We ran PBE on neutral magnesium on the germanium site in ordered MgGe0.5Si0.5O3 (R3) (vs. pure elements, 40 atoms/cell) and found that its energy of formation is 2.35 eV. We ran MACE-MPA-0 (machine-learned potential) on an ordered PbS0.5Se0.5(11-20) slab (P3m1) (slab thickness = 5.0 Å) and found that its surface energy σ is 0.14 J m⁻². When a Ge1 Sc2 Te4(1 0 0) slab (I-4m2) (slab thickness = 11.7 Å) is calculated with CHGNet 0.3.0 (machine-learned potential), the surface energy σ is 0.14 J m⁻². We ran r2SCAN+rVV10 on neutral silicon on the nickel site in Ni1 Ru1 Si2 (P21) (vs. pure elements, 32 atoms/cell) (remark: doubtful: it includes the strain energy of another functional's geometry) and found that its energy of formation is 3.04 eV. When neutral interstitial hydrogen in Al1 Ir1 (R-3m) (aluminum-rich, 32 atoms/cell) is calculated with BLYP (remark: doubtful: it includes the strain energy of another functional's geometry), the energy of formation is 1.14 eV. When InGa3Se4 (Cm) is calculated with PBE+D3(BJ), the calculated band gap Eg is 0.58 eV. When ordered Zr0.5Ti0.5Si (Pmc21) is calculated with PET-OMat-S (machine-learned potential), the formation energy is -0.82 eV atom⁻¹. When Al5 As4 Ga1 Sb2 (Cm) is calculated with r2SCAN, the Al3As2Sb–Ga3As2Sb mixing energy (Imm2 endmembers as reference) is -2.843 meV per atom. We ran PBEsol on Ir1 Zr2 (I4/mcm) and found that its unit cell dimension a is 6.462 angstrom and its c-axis length is 5.645 angstrom. Measurements on it find a = 6.51 Å (polycrystal, powder X-ray diffraction). When an Al1 As3 Ga1 In1(11-20) slab (P3m1) (slab thickness = 8.1 Å) is calculated with PBEsol, the IP is 5.10 eV. When a neutral vacant gallium site in B1 Ga1 S2 (P-6m2) (vs. pure elements, 32 atoms/cell) is calculated with MS2 (remark: doubtful: it includes the strain energy of another functional's geometry), the energy of formation is 3.59 eV. When a neutral vacant ruthenium site (14-fold site) in Al6 Ni1 Rh2 Ru3 (C2/m) (vs. pure elements, 24 atoms/cell) is calculated with AM05 (remark: doubtful: it includes the strain energy of another functional's geometry), the energy of formation is 1.77 eV.